Computed values

Ta5W [P-3m1] by r²SCAN → mean atomic volume 18 Å3/atom
C14H20CuF12N2O2 [P2/c] by PBEsol+DMFT → highest long-lived on-site d-electron moment in the paramagnetic (PM) phase 0.781 μB, largest instantaneous d-shell magnetic moment 0.899 μB
MoPt3S8 [C2/m] by rev-vdW-DF2 → electronic density of states near the Fermi level (within about 0.4 eV) 0.337 states/eV per atom
1T-vanadium disulfide [P-3m1], external pressure of 1.5 GPa by r2SCAN+D3(BJ) → cell parameter a 3.161 Å, unit-cell edge length c 5.657 Å, density 3.904 g/cc, average nearest-neighbor distance ⟨dNN⟩ 2.328 Å, d_min(S–first shell) 2.328 Å, distance from sulfur to the furthest atom in its first coordination sphere 2.328 Å [measured: VS2 (P-3m1) at ambient pressure: a = 3.231, c = 5.709 Å (powder, 5 K, synchrotron X-ray diffraction)]
Sn7Ge4Pb [P3m1] by PET-OMat-S (machine-learned potential) → bulk modulus K 38 GPa
YAuOTe [Cmme] by r2SCANh → theoretical minimum direct band gap 1.254 eV
HgHF [P4/nmm] by GAM (remark: without LO-TO splitting) → highest Γ-point phonon frequency 652 1/cm
In3Ga4BP8 [P3m1] by PET-OMAD-S (machine-learned potential) → single-crystal elastic constant C44 32.88 GPa, Poisson's ratio νH in the Hill approximation 0.292, Vickers hardness HV from an empirical formula 5.543 GPa, longitudinal acoustic velocity (polycrystalline average) 5.348 km s⁻¹, transverse wave speed cT in a polycrystalline solid 2.897 km s⁻¹, ΘD (elastic) 349.3 K